Measurements on AlNaSi (P4/nmm) find a resistivity of 1660 μΩ cm (tetragonal anti-PbFCl type, in the basal plane, 300 K, electrical transport). We ran GGA-PBEsol on AlNaSi (P4/nmm) (remark: doubtful) and found that its resistivity at 300 K is 94.0 μΩ cm.
When W₃Rb (Fm3̄m) is calculated with GGA-PBEsol (remark: doubtful: the cell and its end members may not have kept one structure), the energy of mixing from Rb and W in the Im-3m structure is 1996 meV/atom.